{"formula": "tetragonal AgHg2AlS4", "sg": "I-42m", "xc": "PET-OMat-S+D3(BJ) (machine-learned potential)", "remark": "without LO-TO splitting", "highest Γ-point phonon frequency [cm-1]": 425}
{"formula": "tetragonal InB3P2Sb2", "sg": "P-4m2", "xc": "r²SCAN", "remark": "without LO-TO splitting", "highest Γ-point phonon frequency [cm-1]": 638}
{"formula": "hexagonal TaCu3", "sg": "P63/mmc", "xc": "PET-OMat-S (machine-learned potential)", "remark": "without LO-TO splitting", "highest Γ-point phonon frequency [cm-1]": 235}
{"formula": "PdNiGe", "sg": "P4/nmm", "case": "+1.5% uniaxial strain along [110], other dimensions held", "xc": "r²SCAN", "remark": "without LO-TO splitting", "highest Γ-point phonon frequency [cm-1]": 287}
{"formula": "zircon-type bismuth vanadate", "case": "+2.25% biaxial strain in the (001) plane", "xc": "HSE06", "remark": "without LO-TO splitting", "highest Γ-point phonon frequency [cm-1]": 887, "measured": "unstrained BiVO4 (I41/amd): highest zone-centre phonon = 858 cm⁻¹ (Raman)"}
{"formula": "RhPtZnSn", "sg": "Pmmm", "xc": "PBEsol", "remark": "without LO-TO splitting", "highest Γ-point phonon frequency [cm-1]": 210}
{"formula": "NiCuSn4", "sg": "P4/mmm", "case": "+3.6% shear strain between [110] and [001]", "xc": "PBEsol", "remark": "without LO-TO splitting", "highest Γ-point phonon frequency [cm-1]": 177}
{"formula": "tetragonal MgSc3Mn2", "sg": "P4/mmm", "xc": "PET-OMat-S (machine-learned potential)", "remark": "without LO-TO splitting", "highest Γ-point phonon frequency [cm-1]": 240}
{"formula": "Al2Zr2Zn", "sg": "I4/mmm", "xc": "PET-MAD-S 1.6 (machine-learned potential)", "remark": "without LO-TO splitting", "highest Γ-point phonon frequency [cm-1]": 321}
{"formula": "half-Heusler TiPtGe", "sg": "F-43m", "xc": "WC", "remark": "without LO-TO splitting", "highest Γ-point phonon frequency [cm-1]": 236}
{"formula": "trigonal ordered In0.5Ga0.5Se", "sg": "P3m1", "xc": "PET-OMat-S+D3(BJ) (machine-learned potential)", "remark": "without LO-TO splitting", "highest Γ-point phonon frequency [cm-1]": 261}
{"formula": "hexagonal Ca2Cu2PAs", "sg": "P-6m2", "case": "-1.6% uniaxial strain along [1-100]", "xc": "r²SCAN", "remark": "without LO-TO splitting", "highest Γ-point phonon frequency [cm-1]": 287}
{"formula": "cubic Al4N3P", "sg": "P-43m", "case": "at 12 GPa", "xc": "PBEsol", "remark": "without LO-TO splitting", "highest Γ-point phonon frequency [cm-1]": 629}
{"formula": "orthorhombic NbZr2C", "sg": "Cmcm", "case": "+3% biaxial strain in the (010) plane, other dimensions held", "xc": "PBEsol", "remark": "without LO-TO splitting", "highest Γ-point phonon frequency [cm-1]": 463}
{"formula": "cubic Co3Si", "sg": "Pm-3m", "xc": "r²SCAN", "remark": "without LO-TO splitting", "highest Γ-point phonon frequency [cm-1]": 320}
{"formula": "rhombohedral Ga3Al5As4Bi4", "sg": "R3m", "xc": "r²SCAN", "remark": "without LO-TO splitting", "highest Γ-point phonon frequency [cm-1]": 358}